Crystal & Symmetry & Method & Volume [Å³ per atom] & observed \\
\hline
Cd$_4$P$_2$I$_3$ & Pbca & revPBE+D3 & 28 & volume 28.83 Å³/atom (diffraction) \\
zinc-blende beryllium telluride & - & vdW-DF2 & 24 & - \\
haydeeite (Cu$_3$MgO$_6$H$_6$Cl$_2$) & - & revPBE+D3 & 11 & volume 10.88 Å³/atom (293 K, diffraction) \\
cotunnite-type strontium hydride & Pnma & r2SCAN+rVV10 & 15 & volume 14.93 Å³/atom (293 K, diffraction) \\
α-silver orthovanadate & - & BEEF-vdW & 16 & volume 14.55 Å³/atom (153 K, diffraction) \\
rock-salt silver fluoride & Fm$\bar{3}$m & vdW-DF2 & 17 & volume 14.89 Å³/atom (diffraction) \\
B2 RuHf & - & revPBE+D3 & 17 & volume 16.77 Å³/atom (diffraction) \\
MoSi2-type Hf2Cu & I4/mmm & vdW-DF-cx & 18 & volume 18.64 Å³/atom (diffraction) \\
KV2O4(IO3)3 & Ima2 & DFT (r2SCAN) & 15 & volume 15.30 Å³/atom (293 K, diffraction) \\
YGG (yttrium gallium garnet) & - & r2SCAN, at 300 K with vibrations & 12 & volume 11.55 Å³/atom (diffraction) \\
CsB$_3$O$_5$ (cesium triborate) & P2$_1$2$_1$2$_1$ & BLYP & 15 & volume 13.35 Å³/atom (diffraction) \\
AuRbI$_3$ & C2/m & HSEsol & 40 & volume 40.85 Å³/atom (295 K, diffraction) \\
rutile tin dioxide & P4$_2$/mnm & r2SCANh & 12 & volume 11.92 Å³/atom (diffraction) \\
Ir$_3$La & R$\bar{3}$m & PBE+D3 & 18 & - \\
NiLaO$_2$ & P4/mmm & optB88-vdW & 13 & - \\
rutile cobalt(II) fluoride & - & vdW-DF3-opt2 & 12 & volume 11.69 Å³/atom (diffraction) \\